Calculated properties

DFT (PBEsol) run on Zr2Sb2S (#139) finished: theoretical band gap = 0.00 eV
HSE06 hybrid DFT run on AgCd2InO4 (#121) finished: theoretical band gap = 0.79 eV
GLLB-SC run on LiGaSeS (#24), +1.5% biaxial strain in (001), no Poisson relaxation finished: theoretical band gap = 4.25 eV
DFT (PBEsol) run on Sc2MoAl2Ga (C2/m), +1.8% shear strain between [010] and [100] finished: theoretical band gap = 0.00 eV
HSE06 hybrid DFT run on LiTiPtAl (#216), using the LiTiPtIn cell parameters finished: theoretical band gap = 1.46 eV
DFT (PBEsol) run on NdCuSi (#194) finished: theoretical band gap = 0.00 eV
r2SCAN meta-GGA run on BaZnO2 (#63) finished: theoretical band gap = 2.81 eV
SCAN run on TaAlB (#63) finished: theoretical band gap = 0.00 eV
rev-vdW-DF2 run on CuAlTe2 (#160), uniaxial [1-100] strain of +3% finished: theoretical band gap = 0.00 eV [experimental value: unstrained CuAlTe2 (I-42d): band gap 2.06 eV]
HSE06 hybrid DFT run on Ca2N2S (#15), uniaxial [010] strain of +1.6% (remark: doubtful) finished: theoretical band gap = 0.21 eV
TPSSh run on K5AuBi2 (#166) finished: theoretical band gap = 0.83 eV
r2SCAN+SOC run on NbMoIr2Al4 (#115) finished: theoretical band gap = 0.00 eV
DFT-LDA run on Na2LaBiTeS3 (Pm), +1% uniaxial strain along [001] finished: theoretical band gap = 1.69 eV
DFT-LDA run on CaCl2-type PtO2, uniaxial [001] strain of -1.5% finished: theoretical band gap = 0.50 eV [experimental value: PtO2 (P-3m1): band gap 1.3 eV (film, optical)]
HSE06 hybrid DFT run on Ti2TaNbCu8 (#12), +2% biaxial strain in (010), no Poisson relaxation finished: theoretical band gap = 0.00 eV
HSEsol run on PbSb2O6 (C2/m) finished: theoretical band gap = 2.45 eV [experimental value: PbSb2O6 (P-31m): optical gap 3.54 eV (taking the edge as indirect, at an unstated temperature, by diffuse reflectance, on a powder)]
HSE06 hybrid DFT run on Sr2CaSnTe2Se2 (P2/m), +2.4% shear strain between [001] and [010] finished: theoretical band gap = 2.29 eV
r2SCAN50+SOC run on Hf2PtS6 (P-3m1), -2% uniaxial strain along [11-20] finished: theoretical band gap = 3.81 eV
HSE06 hybrid DFT run on ordered In0.25Al0.75P (#156), strained +4.5% in shear between [0001] and [1-100] finished: theoretical band gap = 2.13 eV
DFT-LDA run on Ti3Se2S4 (#12), 1 GPa finished: theoretical band gap = 0.00 eV
HSE06 hybrid DFT run on AgSc2In (#123), using the MgSc2In cell parameters finished: theoretical band gap = 0.00 eV
mBEEF run on VTe2 (#160), using the TaTe2 cell parameters finished: theoretical band gap = 0.00 eV
vdW-DF3-opt2 run on defect chalcopyrite CdIn2Te4, 4 GPa finished: theoretical band gap = 0.70 eV [experimental value: CdIn2Te4 (I-4) at ambient pressure: band gap 1.15 eV (indirect)]
HSE06 hybrid DFT run on Ta2NbN3 (Ima2) finished: theoretical band gap = 0.00 eV